{"compound": "trigonal InCu3AuNi", "space_group": "P3m1, no. 156", "method": "r²SCAN", "enthalpy of formation [eV atom⁻¹]": 0.03}
{"compound": "hexagonal SnFe3", "space_group": "P6_3/mmc, no. 194", "system": "-0.5% biaxial strain in the (10-10) plane", "method": "PBEsol+DMFT", "highest long-lived on-site d-electron moment in the paramagnetic (PM) phase [μ_B]": 1.641, "largest unscreened (instantaneous) d-shell local moment [μ_B]": 2.246, "mass enhancement factor": 4.251}
{"compound": "rhombohedral ZnCd2MgTe4", "space_group": "R3m, no. 160", "system": "-0.75% biaxial strain in the (0001) plane", "method": "r²SCAN", "lattice constant a [Å]": 4.503, "unit-cell parameter c [Å]": 89.81, "crystallographic density Dx [g cm⁻³]": 5.210, "⟨dNN⟩ [Å]": 2.749, "shortest Cd nearest-neighbour distance [Å]": 2.803, "longest Cd–X distance (X = first-shell neighbor) [Å]": 2.831}
{"compound": "hexagonal Nb2MgB6", "space_group": "P6/mmm, no. 191", "method": "PBEsol", "cell volume per atom [Å³/atom]": 9.1}
{"compound": "MgPbSn2Se4", "space_group": "P2/m", "method": "HSE06", "calculated Eg (direct) [eV]": 0.173}
{"compound": "hexagonal HfBe2", "space_group": "P6/mmm, no. 191", "method": "MS0", "density of states within about 0.2 eV of the Fermi energy [states/eV per atom]": 0.518, "⟨vF⟩ [10⁵ m/s]": 4.999}
{"compound": "hexagonal Ni2Pd3La", "space_group": "P6/mmm, no. 191", "method": "N12", "cell volume per atom [Å³/atom]": 16.5}
{"compound": "cubic BiSnCaBaO6", "space_group": "F-43m, no. 216", "system": "on the lattice of BaSrSnBiO6", "method": "HSE06", "density of states within about 0.2 eV of the Fermi energy [states/eV per atom]": 0.095}
{"compound": "orthorhombic Sc3S4", "space_group": "Cmmm, no. 65", "method": "PBEsol", "compression modulus [GPa]": 79}
{"compound": "monoclinic ZrHfSeO5", "space_group": "Pm, no. 6", "method": "optPBE-vdW", "conduction-band effective mass [m0]": 0.55}
{"compound": "rhombohedral titanium", "space_group": "R-3m, no. 166", "system": "+1.6% uniaxial strain along [1-100]", "method": "r²SCAN", "cell volume per atom [Å³/atom]": 17.5, "measured": "unstrained Ti (P63/mmc): volume 17.66 Å³/atom (diffraction)"}
{"compound": "α-tungstia", "space_group": "P4/nmm, no. 129", "method": "AM05", "cell volume per atom [Å³/atom]": 14.0, "measured": "volume 13.83 Å³/atom (diffraction)"}